According to MACE-MPA-0 (machine-learned potential), LiSbS2 [I4_1/amd, tetragonal] (at 4 GPa) has a volume of 19 Å³/atom.
At the LDA level, ordered Zr0.2Hf0.8N [I4/mmm, tetragonal] shows a density of 12.96 g/cm³, a mean distance to the nearest neighbour of 2.228 Å, a lattice constant a of 3.166 Å, a lattice constant c of 22.39 Å and a mean distance from the Hf site to its 6 nearest neighbours of 2.236 Å.
As measured, InSb (F-43m) has a volume of 33.85 Å³/atom (diffraction). According to PBE, wurtzite InSb [P6_3mc, hexagonal] has a volume of 37 Å³/atom.
At the LDA level, MoWFe2Ga4Ge4 [I-42m, tetragonal] shows a lattice constant a of 5.616 Å, a lattice constant c of 11.57 Å, a density of 8.746 g/cm³ and a mean distance to the nearest neighbour of 2.492 Å.
At the MACE-MPA-0+D3(BJ) (machine-learned potential) level, ZnSnO3 [P2/c, monoclinic] (-1% biaxial strain in the (001) plane) shows an energy relative to the unstrained cell of 1.672 meV/atom and a mean in-plane stress, positive in tension of -2.390 GPa.
At the PBE level, As2SiO5 [Cmc2_1, orthorhombic] shows a hole mass (harmonic mean over directions) of 2.572 m_e.
According to rSCAN, ScSi2TaO8 [I-4m2, tetragonal] has a hole mass (harmonic mean over directions) of 2.514 m_e.
According to PBE, Cd3S2Se [P-3m1, trigonal] has a density of states at the Fermi level of 0.074 states/eV per atom.
At the PBE level, a two-dimensional structure of SnSSe (remark: doubtful) shows an ionization potential of 6.1 eV.
According to PBEsol, Sr2NiWO6 [Fm-3m, cubic] (on the lattice of Ba2NiWO6) (remark: doubtful) has an electron effective mass of 0.69 m_e.
According to PBEsol, Be2Zn3S3Se2 [R3m, rhombohedral] (-1.5% biaxial strain in the (0001) plane) has a strain normal to the (0001) plane of 0.810 %.
According to r2SCAN, Cd3Mn2O7 [I4/mmm, tetragonal] has a largest spin moment on one atom of 2.750 μB.
According to PBEsol, CrNiSb [P-62m, hexagonal] (+1% biaxial strain in the (0001) plane) has a strain normal to the (0001) plane of -1.255 %.
At the TPSS level, InGa2AlSe6 [Cm, monoclinic] shows a computed smallest direct gap of 0.694 eV.
At the vdW-DF level, a two-dimensional structure of BaSb2Te4 shows an electron affinity of 4.7 eV.
At the LDA level, CuInAl [Fmmm, orthorhombic] shows a volume of 16 Å³/atom.